DFT results

Task: estimate the PBE+U result for Ca₃Ge₂MnO₈ [C2/c].
Answer: lattice parameter a 9.868 Å, unit cell dimension b 5.504 Å, lattice constant c 13.90 Å and conventional unit-cell parameter β 92.10 deg

Q: What does MACE-MPA-0 (machine-learned potential) give for CHgOSn [R3m] (+1.8% [1-100]/[0001] shear strain)?
A: The lowest zone-centre optic mode frequency (negative when imaginary) is 37.53 1/cm.

Task: estimate the HSE06@PBE result for GeO₆Si₂ [C2] (+2% [001] uniaxial strain).
Answer: calculated band gap 6.65 eV

Task: estimate the PET-OMat-S (machine-learned potential) result for ordered Zr₀.₅Hf₀.₅N [P-6m2] (remark: without LO-TO splitting).
Answer: highest Γ-point phonon frequency 626 1/cm

Q: What does PBE+D3(BJ) give for GaInSeTe [R3m] (-2% isotropic strain within the (0001) plane) (remark: without LO-TO splitting)?
A: The highest Γ-point phonon frequency is 254 1/cm.

Task: estimate the HSE06@PBE result for a freestanding sheet of CdI₂ (cadmium iodide) (biaxial strain ε_∥ = -1.5%).
Answer: E_vac − E_CBM 3.41 eV

Q: What does DFT-r2SCAN give for La2Cu2V3O10 [I4/mmm]?
A: The magnetization M is 0.18 μB per atom.

Task: estimate the DFT-r2SCAN result for O₁₀P₄SbTa [Pc].
Answer: calculated E_g^dir 2.069 eV

Task: estimate the DFT-PBE result for ferroelectric LiTaO3 [R3c].
Answer: lowest zone-centre optic mode frequency (negative when imaginary) 138.5 1/cm

Task: estimate the DFT-r2SCAN result for a sheet of HfTe5 (-1.5% biaxial strain in its plane).
Answer: WF 4.35 eV

Task: estimate the DFT-PBE result for wurtzite aluminum nitride (-0.8% isotropic strain within the (10-10) plane) (remark: without LO-TO splitting).
Answer: highest Γ-point phonon frequency 717 1/cm
As measured, AlN (F-43m) has a highest zone-centre phonon of 646 cm⁻¹ (film, infrared spectroscopic ellipsometry).

Q: What does DFT-PBEsol give for cubic BaSnO3 [Pm-3m] (started as P4mm)?
A: The volume per atom is 14.1 Å³/atom.
Measurements on it find a volume of 13.87 Å³/atom (diffraction).